Calculated properties

* Pb3SSe2 (P-3m1): LDA volume 26.2 Å³/atom
* Ca$_2$ScAgS$_4$ (P2/m), +2.4% uniaxial strain along [100]: MACE-MPA-0 (machine-learned potential) volume 21.5 Å³/atom
* ZrVSi$_2$O$_7$ (C2), spins ferromagnetic: r2SCAN volume 11.7 Å³/atom
* YSc$_2$Sn$_4$ (Immm): r2SCAN volume 25.7 Å³/atom
* PtS (F$\bar{4}$3m): SOGGA volume 18.8 Å³/atom; vs lab value: PtS (P42/mmc): volume 18.36 Å³/atom (diffraction)
* MgCdCoAs$_2$O$_8$ (P1): PBEsol volume 12.7 Å³/atom
* dhcp Al: PBEsol volume 16.3 Å³/atom; vs lab value: Al (Fm-3m): volume 16.60 Å³/atom (diffraction)
* 2H-SrNiO$_3$, +1.5% uniaxial strain along [1-100]: r2SCAN volume 12.0 Å³/atom
* NaTi$_2$O$_4$ (Imm2): PBEsol volume 12.0 Å³/atom; vs lab value: NaTi2O4 (Pnma): volume 10.51 Å³/atom (diffraction)
* Ni7GaAs2 (I4/mmm), +1% biaxial strain in the (001) plane: PBEsol volume 12.3 Å³/atom
* Mg$_2$SiS$_4$ (P$\bar{3}$m1): r2SCAN volume 19.9 Å³/atom
* ScNiAl$_2$ (Cmcm), +2.4% uniaxial strain along [100]: PBEsol volume 15.7 Å³/atom
* OsCoSn$_4$ (I422): r2SCAN volume 19.0 Å³/atom
* TiRhCu2 (I4/mmm), +1.5% uniaxial strain along [100]: MACE-MPA-0 (machine-learned potential) volume 13.4 Å³/atom
* Mg$_3$La$_3$NiPd$_2$ (P$\bar{6}$2m), -1% biaxial strain in the (10-10) plane: MACE-MPA-0 (machine-learned potential) volume 23.9 Å³/atom
* C28H15N5 (P-1), at 1 GPa: LDA volume 9.0 Å³/atom; vs lab value: C28H15N5 (P-1) at ambient pressure: volume 10.91 Å³/atom (293 K, diffraction)
* TiNi$_2$Zn$_3$ (P4/mmm): r2SCAN+rVV10 volume 12.6 Å³/atom
* C$_{18}$H$_4$F$_4$N$_4$S$_4$ (P$\bar{1}$), at 3 GPa: rVV10 volume 10.6 Å³/atom; vs lab value: C18H4F4N4S4 (P-1) at ambient pressure: volume 12.15 Å³/atom (93 K, diffraction)
* Si3Ge5O16 (P1), at 3 GPa: PBEsol volume 12.1 Å³/atom
* Na$_5$AuCl$_4$ (C2/m): PET-OMAD-S+D3(BJ) (machine-learned potential) volume 21.6 Å³/atom
* TaMoCo$_5$Cu (P4/mmm): r2SCAN volume 11.7 Å³/atom
* PtAuAg2 (R-3m), +1.2% uniaxial strain along [0001]: EAM (force field) volume 16.2 Å³/atom
* Sb (Cmmm): PET-OMAD-S (machine-learned potential) volume 28.7 Å³/atom; vs lab value: Sb (R-3m): volume 30.20 Å³/atom (diffraction)
* BaMg$_6$Ag$_4$ (P$\bar{6}$m2): r2SCAN volume 22.7 Å³/atom